Calculations on C4H10N8NiS2 [C2/c] with r2SCAN+rVV10 yield a volume of 9.5 Å³ per atom. Measurements on it find a volume of 9.91 Å³/atom (295 K, diffraction).
Calculations on La2GaSi [Amm2] with r2SCAN meta-GGA yield a volume of 27.1 Å³ per atom.
Calculations on TbAgSn [P6_3mc] with r2SCAN meta-GGA yield a volume of 23.8 Å³ per atom.
With r2SCAN meta-GGA, we obtain for Rh6AuZn5 [Immm] a volume of 13.8 Å³ per atom.
With r2SCAN meta-GGA, we obtain for La3Y3MgS8 [R-3m] a volume of 24.2 Å³ per atom.
With r2SCAN meta-GGA, we obtain for La2CuMnSe5 [Cmc2_1] a volume of 23.7 Å³ per atom.
Calculations on MnRh4Ga5 [P4/mmm] with r2SCAN meta-GGA yield a volume of 13.7 Å³ per atom.
Calculations on SrCaCl2F2 [P4/nmm] with r2SCAN meta-GGA yield a volume of 18.4 Å³ per atom.
With r2SCAN meta-GGA, we obtain for Ag2Au4Ga [C2/m] a volume of 17.9 Å³ per atom.
With r2SCAN+rVV10, we obtain for KPdH2Cl8 [P-1] a volume of 23.0 Å³ per atom.
With r2SCAN meta-GGA, we obtain for CuAgZnGa [P4mm] a volume of 14.5 Å³ per atom.
Calculations on MgCrNi6 [P4/mmm] with r2SCAN meta-GGA yield a volume of 11.3 Å³ per atom.
With r2SCAN meta-GGA, we obtain for Ba2MgGa [Cmcm] a volume of 35.2 Å³ per atom.
Calculations on Mg2AgN [Cmcm] with r2SCAN meta-GGA yield a volume of 14.9 Å³ per atom.
With r2SCAN meta-GGA, we obtain for VNi4Ge [C2/m] a volume of 11.2 Å³ per atom.
With r2SCAN meta-GGA, we obtain for VCr3Rh4 [I4/mmm] a volume of 13.6 Å³ per atom.